{"formula": "NiPt(11-20) slab", "sg": "P-6m2", "case": "film thickness 5.4 Å", "experiment": "bulk Pt0.5Ni0.5 (alloy, disordered fcc, Fm-3m): band gap 0 eV (a metal, no gap)", "xc": "PBE", "computed band gap [eV]": 0.00}
{"formula": "K4ZnPAs(11-20) slab", "sg": "R3m", "case": "film thickness 5.6 Å", "xc": "PBEsol", "computed band gap [eV]": 0.60}
{"formula": "3R-MoSe2", "case": "two-dimensional crystal, N = 3 layers", "experiment": "MoSe2 (3-layer polytype, R3m): optical gap 1.4 eV (nanostructure, 2 layers, 4 K, photoluminescence)", "xc": "HSE06@PBE", "computed band gap [eV]": 1.38}
{"formula": "orthorhombic Cd2SnO4", "xc": "PBE+D3", "computed band gap [eV]": 0.51}
{"formula": "CdIn2Se4", "sg": "I-42m", "case": "(101) surface, 10.4 Å film", "experiment": "bulk CdIn2Se4 (α, P-42m): band gap 1.55 eV (indirect, photoconductivity)", "xc": "PBE+D3", "computed band gap [eV]": 1.07}
{"formula": "Sr2FeH6(111) slab", "sg": "Fm-3m", "case": "film thickness 17.2 Å", "xc": "HSE06", "remark": "doubtful", "computed band gap [eV]": 2.77}
{"formula": "Sc2CuAl", "sg": "Fm-3m", "xc": "PBEsol", "computed band gap [eV]": 0.00}
{"formula": "In2CTe(11-20) slab", "sg": "R3m", "case": "film thickness 3.9 Å", "xc": "WC", "computed band gap [eV]": 1.14}
{"formula": "zinc blende SiC(110) slab", "case": "H-terminated 9.2 Å slab", "experiment": "bulk SiC (β (cubic, 3C), F-43m): band gap 2.3 eV", "xc": "PBE0@PBE", "computed band gap [eV]": 3.62}
{"formula": "Bi2Sb2SSe5", "sg": "C2/m", "xc": "HSE06@PBE", "remark": "doubtful: the gap is so narrow that the bands may be crossed or inverted", "computed band gap [eV]": 0.08}
{"formula": "NiSnO2Cl2", "sg": "Pmm2", "xc": "LDA", "computed band gap [eV]": 0.00}
{"formula": "MgTa2O6(110) slab", "sg": "Pmn21", "case": "film thickness 8.9 Å", "experiment": "MgTa2O6 (P42/mnm): optical gap 4.28 eV (at an unstated temperature, from the absorption edge in transmission, on a single crystal)", "xc": "HSE06@PBE", "computed band gap [eV]": 4.94}
{"formula": "wurtzite ZnSe(10-10) slab", "case": "film thickness 14.0 Å", "experiment": "bulk ZnSe (wurtzite, P63mc): band gap 2.8 eV", "xc": "HSE06@PBE", "computed band gap [eV]": 2.47}
{"formula": "Hf2Zr3N5", "sg": "Immm", "case": "(010) surface, 9.1 Å film", "xc": "PBEsol", "computed band gap [eV]": 0.00}
{"formula": "GeBiSbTe4", "sg": "R3m", "experiment": "GeBiSbTe4 (trigonal, R-3m): band gap 0.2 eV", "xc": "rVV10", "computed band gap [eV]": 0.33}
{"formula": "NbGeCSi(11-20) slab", "sg": "P3m1", "case": "film thickness 7.3 Å", "xc": "PBEsol", "computed band gap [eV]": 0.00}